Compound & Symmetry & System & Method & Remark & Calculated E$_{g}$ [eV] & experimental value \\
\hline
L12 TiPd$_{3}$ & - & (111) biaxial strain, ε = -1.5% & OFR2 & - & 0.00 & - \\
HfZrTiS6 & P3m1 & uniaxially strained by +1.5% along [11-20] & vdW-DF-cx & doubtful: the cells may differ in a second way, such as a distortion that only some of them made, so their differences needn't come from the stated change & 0.38 & - \\
MgCN2 & R-3m & - & HSE06@PBE & - & 5.09 & - \\
SiF4 & I-43m & at 4 GPa & DD-r2SCANH & - & 15.11 & - \\
ordered Ga$_{0.2}$Al$_{0.8}$N & Imm2 & +1% uniaxial strain parallel to [100] & SCAN & - & 3.78 & - \\
Ti$_{4}$CuAg & P4/mmm & in the unit cell of Ti$_{4}$AuAg & HSE06 & - & 0.00 & - \\
Sr$_{2}$CrNbO$_{6}$ & C2/m & +1% uniaxial strain parallel to [010] & CAM-B3LYP & not the ground state & 6.60 & unstrained Sr2CrNbO6 (Fm-3m): band gap 2.36 eV (diffuse reflectance) \\
Mg$_{2}$Zn$_{4}$S$_{5}$Te & P3 & - & PBEsol & - & 2.23 & - \\